DFT results

At the HSE06 level, In2AsSb (space group I-42d) shows a calculated maximum gap around the Fermi energy of 0.218 eV and a calculated ε(lowest unoccupied) − ε(highest occupied) of 0.218 eV. Experimentally, InAs0.50Sb0.50 (alloy, zinc blende, F-43m) has a band gap of 0.11 eV (film, 5 K, magneto-infrared transmission).